{"formula": "Ge1 Sb2 Se2 Te2", "sg": "R-3m, no. 166", "case": "+1.5% biaxial strain in the (0001) plane", "xc": "DFT (r2SCAN)", "lattice constant a [Å]": 4.216, "lattice constant c [Å]": 37.77, "density [g/cm³]": 6.248, "mean distance to the nearest neighbour [Å]": 2.924, "shortest distance from Ge to its first shell of neighbours [Å]": 2.837, "longest distance from Ge to its first shell of neighbours [Å]": 2.837}
{"formula": "Hf3 Nb1 O8", "sg": "I-42m, no. 121", "case": "-0.5% uniaxial strain along [001]", "xc": "DFT (PBE)", "lattice constant a [Å]": 5.086, "lattice constant c [Å]": 10.38, "density [g/cm³]": 9.359, "mean distance to the nearest neighbour [Å]": 2.043, "shortest distance from Nb to its first shell of neighbours [Å]": 1.992, "longest distance from Nb to its first shell of neighbours [Å]": 1.992}
{"formula": "Al1 Ga5 N5 P1", "sg": "P3m1, no. 156", "xc": "DFT (PBEsol)", "lattice constant a [Å]": 3.260, "lattice constant c [Å]": 16.22, "density [g/cm³]": 5.304, "mean distance to the nearest neighbour [Å]": 1.970, "shortest distance from Al to its first shell of neighbours [Å]": 1.897, "longest distance from Al to its first shell of neighbours [Å]": 1.960}
{"formula": "Al1 Ga3 P4", "sg": "Amm2, no. 38", "xc": "DFT (PBE)", "lattice constant a [Å]": 3.895, "lattice constant b [Å]": 7.789, "lattice constant c [Å]": 11.01, "density [g/cm³]": 3.580, "mean distance to the nearest neighbour [Å]": 2.383, "shortest distance from Al to its first shell of neighbours [Å]": 2.380}
{"formula": "Ga11 Gd5 Ni6", "sg": "Cmmm, no. 65", "xc": "PBE+U", "lattice constant a [Å]": 13.50, "lattice constant b [Å]": 13.75, "lattice constant c [Å]": 4.133}
{"formula": "CuFeOS", "sg": "P4/nmm", "xc": "rev-vdW-DF2", "lattice constant a [Å]": 3.835, "lattice constant c [Å]": 7.579, "density [g/cm³]": 4.990, "mean distance to the nearest neighbour [Å]": 2.156, "lab value": "a = 3.822, c = 8.645 Å (296 K, diffraction)"}
{"formula": "Ga1 In1 Se2", "sg": "R3m, no. 160", "case": "+3% uniaxial strain along [1-100]", "xc": "r2SCAN+D3(BJ)", "lattice constant a [Å]": 3.961, "lattice constant c [Å]": 24.52, "density [g/cm³]": 5.219, "mean distance to the nearest neighbour [Å]": 2.558, "shortest distance from In to its first shell of neighbours [Å]": 2.614, "longest distance from In to its first shell of neighbours [Å]": 2.628}
{"formula": "Sc2Se3 (scandium(III) selenide)", "sg": "Pnma, no. 62", "xc": "DFT (r2SCAN)", "lattice constant a [Å]": 10.59, "lattice constant b [Å]": 3.786, "lattice constant c [Å]": 10.63, "density [g/cm³]": 5.091, "mean distance to the nearest neighbour [Å]": 2.755, "shortest distance from Sc to its first shell of neighbours [Å]": 2.747, "lab value": "Sc2Se3 (Sc2S3 type, orthorhombic, Fddd): density 4.55 g/cm³ (298 K)"}
{"formula": "V2O5 (vanadium pentoxide)", "case": "2D sheet", "xc": "DFT (PBE)", "lattice constant a [Å]": 3.555, "lattice constant b [Å]": 6.349, "mean distance to the nearest neighbour [Å]": 1.703, "height between the outermost atoms [Å]": 7.102, "shortest distance from V to its first shell of neighbours [Å]": 1.574}
{"formula": "YAlO3 (yttrium orthoaluminate)", "sg": "R32, no. 155", "xc": "DFT (PBEsol)", "lattice constant a [Å]": 5.335, "lattice constant c [Å]": 13.77, "density [g/cm³]": 4.811, "mean distance to the nearest neighbour [Å]": 2.007, "shortest distance from Al to its first shell of neighbours [Å]": 1.967, "longest distance from Al to its first shell of neighbours [Å]": 1.990, "lab value": "YAlO3 (perovskite, Pnma): density 5.37 g/cm³ (single crystal)"}
{"formula": "SiBr4 (silicon tetrabromide)", "sg": "P2_1/c, no. 14", "case": "-0.75% uniaxial strain along [001]", "xc": "r2SCAN+D3(BJ)", "lattice constant a [Å]": 10.07, "lattice constant b [Å]": 6.698, "lattice constant c [Å]": 10.09, "density [g/cm³]": 3.471, "mean distance to the nearest neighbour [Å]": 2.193, "shortest distance from Si to its first shell of neighbours [Å]": 2.192, "lab value": "SiBr4 (P21/c): a = 10.285, b = 6.763, c = 10.377 Å (single crystal, 271 K, single-crystal X-ray diffraction, on the paper's own axes); unstrained SiBr4 (phase not stated): density 3.292 g/cm³ (202 K)"}
{"formula": "O6 Pb1 Sr1 Zr2", "sg": "Pmm2, no. 25", "case": "-1.6% biaxial strain in the (010) plane", "xc": "DFT (PBE)", "lattice constant a [Å]": 4.080, "lattice constant b [Å]": 8.418, "lattice constant c [Å]": 4.196, "density [g/cm³]": 6.605, "mean distance to the nearest neighbour [Å]": 2.153, "shortest distance from O to its first shell of neighbours [Å]": 1.989}
{"formula": "C2 Os1 V1", "sg": "Pnma, no. 62", "xc": "DFT (PBE)", "lattice constant a [Å]": 6.016, "lattice constant b [Å]": 4.247, "lattice constant c [Å]": 6.363}
{"formula": "Ba1 Na2 Si4", "sg": "Ima2, no. 46", "xc": "DFT (PBE)", "lattice constant a [Å]": 9.550, "lattice constant b [Å]": 18.07, "lattice constant c [Å]": 8.549, "density [g/cm³]": 2.662, "mean distance to the nearest neighbour [Å]": 2.710, "lab value": "a = 9.524, b = 17.98, c = 8.57 Å (296 K, diffraction, on the paper's own axes)"}
{"formula": "rhombohedral perovskite lanthanum chromite", "xc": "DFT (PBEsol)", "lattice constant a [Å]": 5.478, "lattice constant c [Å]": 13.12, "density [g/cm³]": 6.981, "mean distance to the nearest neighbour [Å]": 2.043, "lab value": "a = 5.53, c = 13.354 Å (diffraction); LaCrO3 (perovskite, Pnma): density 6.74 g/cm³"}
{"formula": "hexagonal zinc sulfide", "case": "-1% biaxial strain in the (0001) plane", "xc": "DFT (PBE)", "lattice constant a [Å]": 3.808, "lattice constant c [Å]": 6.344, "density [g/cm³]": 4.062, "mean distance to the nearest neighbour [Å]": 2.344, "shortest distance from S to its first shell of neighbours [Å]": 2.344, "longest distance from S to its first shell of neighbours [Å]": 2.358, "lab value": "unstrained ZnS (hexagonal, P63mc): a = 3.82, c = 6.26 Å; unstrained ZnS (wurtzite 2H, P63mc): density 4.09 g/cm³ (X-ray density)"}
{"formula": "InGa2AlP4", "sg": "Cm", "xc": "DFT (PBE)", "lattice constant a [Å]": 13.16, "lattice constant b [Å]": 3.966, "lattice constant c [Å]": 6.890, "density [g/cm³]": 3.797, "mean distance to the nearest neighbour [Å]": 2.399, "β of the conventional cell [°]": 99.95}
{"formula": "RuNiGe2", "sg": "P21/m", "xc": "DFT (PBEsol)", "lattice constant a [Å]": 5.660, "lattice constant b [Å]": 3.103, "lattice constant c [Å]": 6.314, "density [g/cm³]": 9.134, "mean distance to the nearest neighbour [Å]": 2.393, "β of the conventional cell [°]": 90.40}
{"formula": "Cu2 Pt1", "sg": "I4/mmm, no. 139", "xc": "DFT (PBEsol)", "lattice constant a [Å]": 2.775, "lattice constant c [Å]": 9.764, "density [g/cm³]": 14.23, "mean distance to the nearest neighbour [Å]": 2.504}
{"formula": "MnPtGe", "sg": "P63/mmc", "case": "spins ferromagnetic", "xc": "DFT (PBE)", "lattice constant a [Å]": 4.334, "lattice constant c [Å]": 5.614, "density [g/cm³]": 11.73, "mean distance to the nearest neighbour [Å]": 2.604}
{"formula": "Ba2 La1 O6 Ta1", "sg": "R-3, no. 148", "case": "-1.5% uniaxial strain along [0001]", "xc": "DFT (PBE)", "lattice constant a [Å]": 6.225, "lattice constant c [Å]": 14.72, "density [g/cm³]": 6.963, "mean distance to the nearest neighbour [Å]": 2.204, "shortest distance from O to its first shell of neighbours [Å]": 2.019, "longest distance from O to its first shell of neighbours [Å]": 2.019}
{"formula": "As2 Fe1 S4", "sg": "Pnma, no. 62", "case": "at 3 GPa", "xc": "DFT (r2SCAN)", "remark": "doubtful", "lattice constant a [Å]": 10.68, "lattice constant b [Å]": 3.444, "lattice constant c [Å]": 13.39, "density [g/cm³]": 4.502, "mean distance to the nearest neighbour [Å]": 2.257, "mean distance from the As site to its first shell of neighbours [Å]": 2.705}
{"formula": "Co1 Cu1", "sg": "Cmmm, no. 65", "xc": "DFT (PBE)", "lattice constant a [Å]": 2.615, "lattice constant b [Å]": 4.149, "lattice constant c [Å]": 4.286, "density [g/cm³]": 8.748, "mean distance to the nearest neighbour [Å]": 2.452}
{"formula": "B1 Rb1 Se3", "sg": "P2_1/c, no. 14", "case": "-0.8% biaxial strain in the (100) plane", "xc": "DFT (r2SCAN)", "lattice constant a [Å]": 7.394, "lattice constant b [Å]": 12.40, "lattice constant c [Å]": 6.174, "density [g/cm³]": 4.036, "mean distance to the nearest neighbour [Å]": 2.351, "shortest distance from Se to its first shell of neighbours [Å]": 2.044, "lab value": "B1 Rb1 Se3 (P21/c): a = 7.279, b = 12.385, c = 6.169 Å (X-ray diffraction, on the paper's own axes)"}
{"formula": "TiAl", "sg": "P-6m2", "case": "-0.8% biaxial strain in the (11-20) plane", "xc": "DFT (PBE)", "lattice constant a [Å]": 2.872, "lattice constant c [Å]": 4.608, "density [g/cm³]": 3.739, "mean distance to the nearest neighbour [Å]": 2.838, "shortest distance from Ti to its first shell of neighbours [Å]": 2.838, "longest distance from Ti to its first shell of neighbours [Å]": 2.915, "lab value": "unstrained TiAl (P4/mmm): density 3.91 g/cm³"}
{"formula": "LiCdPO4", "sg": "Pnma", "case": "-1.5% uniaxial strain along [100]", "xc": "DFT (PBEsol)", "lattice constant a [Å]": 10.60, "lattice constant b [Å]": 6.324, "lattice constant c [Å]": 4.809, "density [g/cm³]": 4.416, "mean distance to the nearest neighbour [Å]": 1.726, "shortest distance from O to its first shell of neighbours [Å]": 1.534}
{"formula": "InGaSeS", "sg": "P3m1", "case": "at 4 GPa", "xc": "PBE+D3(BJ)", "lattice constant a [Å]": 3.717, "lattice constant c [Å]": 15.40, "density [g/cm³]": 5.329, "mean distance to the nearest neighbour [Å]": 2.471, "shortest distance from In to its first shell of neighbours [Å]": 2.486, "longest distance from In to its first shell of neighbours [Å]": 2.580}
{"formula": "WCu", "sg": "P4/mmm", "case": "-3% biaxial strain in the (001) plane", "xc": "DFT (PBEsol)", "lattice constant a [Å]": 2.540, "lattice constant c [Å]": 4.130, "density [g/cm³]": 15.42, "mean distance to the nearest neighbour [Å]": 2.540, "shortest distance from Cu to its first shell of neighbours [Å]": 2.540, "longest distance from Cu to its first shell of neighbours [Å]": 2.737}
{"formula": "MnSnSe3", "sg": "R3", "case": "+1% uniaxial strain along [0001]", "xc": "DFT (PBE)", "lattice constant a [Å]": 6.764, "lattice constant c [Å]": 18.90, "density [g/cm³]": 5.464, "mean distance to the nearest neighbour [Å]": 2.590, "shortest distance from Sn to its first shell of neighbours [Å]": 2.801, "longest distance from Sn to its first shell of neighbours [Å]": 2.865}
{"formula": "C7 Si5", "sg": "Cm, no. 8", "xc": "DFT (r2SCAN)", "lattice constant a [Å]": 12.70, "lattice constant b [Å]": 2.769, "lattice constant c [Å]": 7.284, "density [g/cm³]": 2.959, "mean distance to the nearest neighbour [Å]": 1.707, "β of the conventional cell [°]": 100.3}
{"formula": "coccinite (mercuric iodide)", "case": "+1.2% biaxial strain in the (001) plane", "xc": "PBE+D3(BJ)", "lattice constant a [Å]": 4.464, "lattice constant c [Å]": 12.13, "density [g/cm³]": 6.243, "mean distance to the nearest neighbour [Å]": 2.839, "shortest distance from I to its first shell of neighbours [Å]": 2.839, "longest distance from I to its first shell of neighbours [Å]": 2.839, "lab value": "unstrained HgI2 (P42/nmc): a = 4.37, c = 12.443 Å; unstrained HgI2 (α, tetragonal, P42/nmc): density 6.4 g/cm³"}
{"formula": "C1 Hf4 N2", "sg": "Cmme, no. 67", "case": "+0.8% biaxial strain in the (001) plane", "xc": "DFT (PBEsol)", "lattice constant a [Å]": 6.440, "lattice constant b [Å]": 9.166, "lattice constant c [Å]": 6.346, "density [g/cm³]": 13.37, "mean distance to the nearest neighbour [Å]": 2.226, "shortest distance from C to its first shell of neighbours [Å]": 2.259}